Simulation summary

At the r²SCAN level, ScYSi in I4/mmm shows an atomic volume of 22.9 Å³ per atom.
At the PET-OMAD-S (machine-learned potential) level, In2ZnAg in R-3m (under biaxial strain of +2.4% in the (0001) plane) shows an atomic volume of 20.6 Å³ per atom.
According to PET-OMat-S (machine-learned potential), MgRh6Pd in C2/m has an atomic volume of 14.4 Å³ per atom.
According to PBEsol, Zn6Ni5Mn in Immm has an atomic volume of 11.7 Å³ per atom.
According to r²SCAN, Co8MoW2Ti in P3m1 has an atomic volume of 12.3 Å³ per atom.
According to EAM (force field), Fe4WTa in P-3m1 has an atomic volume of 12.9 Å³ per atom.
According to BEEF-vdW, GaW3Ta2 in Cmmm has an atomic volume of 16.6 Å³ per atom.
According to HSE06, tetragonal YNbO4 in I41/a (at 2 GPa) has an atomic volume of 12.1 Å³ per atom. Experiment gives YNbO4 (C2/c) at ambient pressure a volume of 12.22 Å³/atom (diffraction).
At the rev-vdW-DF2 level, Sn2NbS6 in C2/m shows an atomic volume of 22.2 Å³ per atom.
At the HSE06 level, MoCoGaC in P63mc shows an atomic volume of 11.6 Å³ per atom.
According to LAK, PbCd3S4 in Pm (+0.75% biaxial strain in the (001) plane) has an atomic volume of 28.9 Å³ per atom.
At the r²SCAN level, GaMg5Ag4 in P4/mmm (remark: doubtful: it relaxed to a cell whose proportions differ from the given one's by over 8%) shows an atomic volume of 18.0 Å³ per atom.
At the HSE06 level, Zr2Cu4Te5S in Cm (under biaxial strain of +4.5% in the (001) plane) shows an atomic volume of 26.0 Å³ per atom.
According to r2SCAN+rVV10, In2B3N3P2 in R3m has an atomic volume of 11.9 Å³ per atom.
According to PBEsol, W2Sc2BC2 in P1 (under biaxial strain of -1.6% in the (001) plane) has an atomic volume of 12.7 Å³ per atom.
At the SevenNet-0 (machine-learned potential) level, Al5AgIrY in C2/m (+2% strain applied along the [010] axis) shows an atomic volume of 18.4 Å³ per atom.